Simulation summary

With HSE06, we obtain for CsSn2BS6 (P1, no. 1) a calculated minimum direct band gap of 3.14 eV.
With a test of r²SCAN's magnetic order (no splitting calculated), we obtain for LiRh2OsO6 (Pmn2_1, no. 31) a mean AM spin splitting at the HSE06 level of 0.000 eV.
Calculations on CsScF4 (P4/mmm, no. 123) with r²SCAN yield a volume of 18.6 Å^3/atom.
Calculations on KSiB3 (Cm, no. 8) with HSE06 yield a calculated minimum direct band gap of 2.94 eV.
With HSE06, we obtain for LiLaSiO4 (Cc) a calculated minimum direct band gap of 7.09 eV.
Calculations on Pa2UAl (P4_2/mmc, no. 131) with r²SCAN yield a formation energy per atom of -0.06 eV/atom.
Calculations on Cr2TeSeBr (Pnma, no. 62) with a learned potential, which relaxed it where DFT didn't yield a volume of the structure optimised with an ML potential alone of 23.31 Å^3/atom, an E_form (relaxed and evaluated with an ML potential) of -0.583 eV/atom and an energy above hull after MLIP-only relaxation of 66 meV/atom.
With r²SCAN+rVV10, we obtain for GaHfS3 (P3m1, no. 156) a volume of 22.2 Å^3/atom.
With r²SCAN+U+rVV10, we obtain for NiF2 (P-3m1, no. 164) (remark: the magnetic order is undecided) a max. atomic moment of 1.75 μB, a μ0M of 0.68 T and an energy of the lowest non-ferromagnetic order relative to the ferromagnetic state of -0.2 meV per magnetic atom. Experimentally, NiF2 (tetragonal, P42/mnm) has an ordered moment of 2 μB (for Ni, 23 K).
With HSE06, we obtain for Tl2PtS2 (Pbam, no. 55) a calculated minimum direct band gap of 1.43 eV.
Calculations on Ag2Se (P-4m2, no. 115) with GGA-PBE yield a volume of 83.0 Å^3/atom. Experimentally, Ag2Se (P212121) has a volume of 19.86 Å³/atom (290 K, diffraction).
With r²SCAN, we obtain for Ba2Al4GeSi3 (P4mm) a formation energy per atom of -0.39 eV/atom.